Calculated properties

compound  symmetry  case  lab value  functional  remark  result
Si6GeSn5  P3m1  -  -  GFN1-xTB (tight binding)  -  elastic stiffness coefficient c$_{44}$ 17.67 GPa; VRH Poisson's ratio 0.358; empirically predicted hardness H$_{V}$ 2.914 GPa; polycrystalline longitudinal elastic wave velocity v$_{l}$ 4.473 km s⁻¹; aggregate shear-wave velocity V$_{S}$ 2.104 km s⁻¹; Debye temperature from elastic constants 236.5 K
β-quartz SiO$_{2}$  -  -0.8% biaxial strain in the (0001) plane  -  r²SCAN+rVV10  -  strain-induced change in total energy 0.949 meV/atom; half-trace of the in-plane stress tensor (compression negative) -1.182 GPa
Li$_{2}$AgAuPd$_{2}$O$_{4}$  Pmm2  -1% biaxial strain in the (100) plane  -  DFT-PBE  -  theoretical energy band gap 0.3 eV
TiMoN$_{2}$  P-3m1  -  -  DFT-PBE  -  mean Fermi speed 3.582 10⁵ m/s
Mn$_{2}$Fe$_{3}$Pt$_{3}$  Pmm2  -  -  PET-OMat-S (machine-learned potential)  -  Voigt–Reuss–Hill shear modulus 108.5 GPa; isotropic Young's modulus in the Voigt–Reuss–Hill (VRH) scheme 285.7 GPa; VRH Poisson's ratio 0.317; polycrystalline longitudinal elastic wave velocity v$_{l}$ 5.302 km s⁻¹; aggregate shear-wave velocity V$_{S}$ 2.746 km s⁻¹; Debye temperature from elastic constants 394.9 K
Ti$_{2}$NiCN$_{2}$  P3m1  -  -  r²SCAN+rVV10  -  near-Fermi-level density of states (DOS, window half-width ≈ 0.2 eV) 0.491 states/eV per atom
ZrSnS$_{4}$  -  2D form  -  DFT-PBEsol  -  EA 6.4 eV
TiS$_{2}$  P-3m1  -2.4% biaxial strain in the (0001) plane  unstrained TiS2 (P-3m1): volume = 18.96 Å³/atom (diffraction)  GFN1-xTB (tight binding)  doubtful: it relaxed to a cell whose proportions differ from the given one's by over 8%  mean atomic volume 17 Å³/atom
PtNiCu$_{2}$Al$_{4}$  Pmmm  -  -  DFT-PBE  -  mean atomic volume 13 Å³/atom
VNbCN  P3m1  +1.5% biaxial strain in the (0001) plane  -  DFT-PBEsol  -  near-Fermi-level density of states (DOS, window half-width ≈ 0.2 eV) 0.556 states/eV per atom; mean Fermi speed 3.503 10⁵ m/s; strain-induced change in total energy 8.856 meV/atom; half-trace of the in-plane stress tensor (compression negative) 9.667 GPa
YHg  Pm-3m  -  -  DFT-PBE  without LO-TO splitting  top zone-centre optical mode 94 cm-1
ZnInGaTe$_{4}$  C2  +1.5% biaxial strain in the (001) plane  -  DFT-r2SCAN  -  cell parameter a 8.519 Å; unit-cell parameter b 12.54 Å; unit-cell parameter c 6.080 Å; volumetric mass density 5.438 g cm⁻³; nearest-neighbor distance averaged over all atoms 2.683 Å; minimum first-shell coordination distance d$_{min}$ of In 2.822 Å
HgMg$_{3}$S$_{2}$Se$_{2}$  P3m1  -  -  MACE-MPA-0 (machine-learned potential)  -  Voigt–Reuss–Hill shear modulus 17.44 GPa; isotropic Young's modulus in the Voigt–Reuss–Hill (VRH) scheme 46.78 GPa; elastic stiffness coefficient c$_{11}$ 75.74 GPa; elastic stiffness coefficient c$_{12}$ 41.99 GPa; elastic stiffness coefficient c$_{13}$ 31.96 GPa; elastic stiffness coefficient c$_{33}$ 78.46 GPa
Bi$_{2}$Te$_{3}$  -  2D form  -  PBE+D3(BJ)  -  EA 4.3 eV
ordered Na$_{0.75}$Li$_{0.25}$Br  P-43m  -  -  PW91  without LO-TO splitting  top zone-centre optical mode 272 cm-1
ordered Ga$_{0.75}$Al$_{0.25}$Sb  Amm2  -2% uniaxial strain along [010]  -  DFT (LDA)  -  mean atomic volume 28 Å³/atom
V2Cl3Br3  -  sheet, on the lattice of Ti2Cl3Br3  -  DFT-HSE06  -  max. atomic spin moment m$_{s}$ 1.766 Bohr magnetons
Sc$_{2}$LaAlO$_{6}$  R3  on the lattice of Sc2InAlO6  -  PBE0  -  theoretical lowest direct bandgap 6.971 eV
NaGaSe$_{2}$  I4/mcm  -  -  DFT-PBE  -  theoretical energy band gap 1.6 eV
Y$_{2}$AlBN$_{4}$  Cm  at 10 GPa  -  GLLB-SC  -  theoretical lowest direct bandgap 4.192 eV
ordered Si$_{0.5}$Ge$_{0.5}$  C2/c  -  -  optB88-vdW  doubtful: it includes the strain energy of another functional's geometry  ΔE relative to the Pmma configuration -3.603 meV/atom
Mg$_{3}$CdZn$_{2}$Te$_{6}$  P3m1  -  -  DFT-r2SCAN  -  theoretical lowest direct bandgap 1.631 eV
beta1-V$_{2}$H  -  +1% biaxial strain in the (001) plane  -  PET-OMAD-S (machine-learned potential)  -  mean atomic volume 9 Å³/atom
LiSrP  P-62m  -  -  HSE06@PBE  -  theoretical energy band gap 2.2 eV